At the DFT-r2SCAN level, HgNa2S3SeSn (P1) shows a static permittivity of 10.3.
At the r²SCAN+D3(BJ) level, S4Te2Zr3 (P3m1) (-2% biaxial strain in the (0001) plane) shows a strain normal to the (0001) plane of 0.897 %.
According to DFT-PBEsol, C4MoTi6V (R3m) has a resistivity at 300 K of 61.4 μΩ cm.
According to DFT-r2SCAN, AsIn4P3 (Pm-3m) has an energy of formation of -0.11 eV per atom.
At the DFT-r2SCAN level, CaH6Mg2 (P4/mmm) (+2.4% biaxial strain in the (110) plane) shows a lattice constant a of 3.706 Å, a lattice constant c of 7.974 Å, a density of 1.437 g/cm³, a mean distance to the nearest neighbour of 1.983 Å, a shortest distance from H to its first shell of neighbours of 1.843 Å and a longest distance from H to its first shell of neighbours of 2.144 Å.
At the DFT-r2SCAN level, Os6AlSi (P4/mmm) (on the lattice of Ni6AlSi) shows a mean distance to the nearest neighbour of 2.464 Å and a mean distance from the Os site to its 12 nearest neighbours of 2.472 Å.
According to DFT-PBEsol, Ta3NbHf2C6 (P3m1) (remark: without LO-TO splitting) has a top optical phonon of 704 cm⁻¹.
According to SevenNet-0 (machine-learned potential), Ag2CdTe4V (I-42m) (-1.5% uniaxial strain along [001]) (remark: without LO-TO splitting) has a top optical phonon of 201 cm⁻¹.
According to RPA@r²SCAN, delafossite AgAlO2 (R-3m) has an energy relative to the P63/mmc structure of 1.29 meV/atom.
At the DFT-r2SCAN level, S2SeSn4Te (Cm) shows a lowest optical phonon at the zone centre (negative if imaginary) of 41.90 cm⁻¹.
At the PBEsol+D3(BJ) level, BaPb3O4 (I4mm) (on the lattice of SrPb3O4) shows a calculated band gap of 1.95 eV.
At the PET-OMat-S (machine-learned potential) level, Al2Ru7 (P-3m1) shows a bulk modulus of 236 GPa.
At the SevenNet-0 (machine-learned potential) level, AlNiZnZr (P-6m2) (remark: without LO-TO splitting) shows a top optical phonon of 304 cm⁻¹.
According to PET-OMAD-S (machine-learned potential), Ag2Al2STe3 (C2) has a volume of 27.3 Å³ per atom.
At the mTASK level, CsGeI6Sb (P312) shows a calculated smallest direct gap of 3.281 eV.
According to DFT-PBEsol, Ir2Mg3 (P-3m1) has a density of states within about 0.2 eV of the Fermi level of 0.890 states/eV per atom.
In experiments on CoPt (P4/mmm), the formation enthalpy is -25 kJ/mol (thermochemical compilation). At the rev-vdW-DF2 level, CoPt (Pmma) (remark: not the ground state; doubtful: it includes the strain energy of another functional's geometry) shows an energy of formation of -0.02 eV per atom.
At the RPA@r²SCAN level, Ni2GaAl (Fm-3m) shows an energy of formation of -0.48 eV per atom.
At the DFT-HSE06 level, Cu2GeHgSSeTe2 (Cm) (remark: without LO-TO splitting) shows a top optical phonon of 342 cm⁻¹.
According to DFT (LDA), H2Sr (Fm-3m) has a calculated band gap of 0.28 eV.
According to PBEsol+DMFT, TiPtGe (P-6m2) has a largest lasting moment of a d shell in the paramagnet of 0.155 μB, a largest instantaneous moment of a d shell of 1.630 μB and a mass enhancement of the quasiparticles of 1.153.
At the HSE03 level, tetragonal BFe2 (I4/mcm) (at 16 GPa) shows a lowest optical phonon at the zone centre (negative if imaginary) of -170.3 cm⁻¹.
According to DFT-PBEsol, GeRu2O6 (P-31m) (on the lattice of PbRu2O6) has a lowest optical phonon at the zone centre (negative if imaginary) of -186.5 cm⁻¹.
At the PET-OMat-S (machine-learned potential) level, N3Ti2W2 (I4/mmm) shows an elastic constant C44 of 127.1 GPa, a Poisson's ratio (Hill average) of 0.263, a longitudinal speed of sound in a polycrystal of 6.915 km/s, a transverse speed of sound in a polycrystal of 3.920 km/s and an elastic Debye temperature of 587.5 K.
At the SevenNet-0 (machine-learned potential) level, NbMo2AlC2 (P63/mmc) shows an energy of formation of -0.35 eV per atom.
At the WC level, CuSn2 (R-3m) (on the lattice of AuSn2) shows a calculated band gap of 0.00 eV.
At the SevenNet-l3i5 (machine-learned potential) level, InGeSb (P3m1) shows a volume of 27.3 Å³ per atom.
According to DFT-PBEsol, Co2ZnGe2 (P-3m1) has an elastic constant C33 of 349.8 GPa, an elastic constant C44 of 54.92 GPa, a Drude plasma energy (mean over directions) of 4.579 eV, a Drude plasma energy (in the basal plane) of 5.029 eV, a Drude plasma energy (along c) of 3.510 eV and a resistivity times mean free path, ρλ (mean over directions) of 10.20 10⁻¹⁶ Ω m².
At the DFT-PBEsol level, AgN2SiTi4 (P-6m2) shows a resistivity at 300 K of 28.2 μΩ cm.
At the rMS-RPBEl level, AlGaHg2 (C2/m) shows an energy of formation of 0.05 eV per atom.
According to DFT-r2SCAN, AuCa2CuN (P4/mmm) has a density of 6.421 g/cm³, a mean distance to the nearest neighbour of 2.360 Å, a lattice constant a of 4.945 Å, a lattice constant c of 3.751 Å and a mean distance from the Cu site to its 2 nearest neighbours of 1.876 Å.
At the DFT (LDA) level, Sn2SrTe3 (P-3m1) shows a volume of 32.1 Å³ per atom.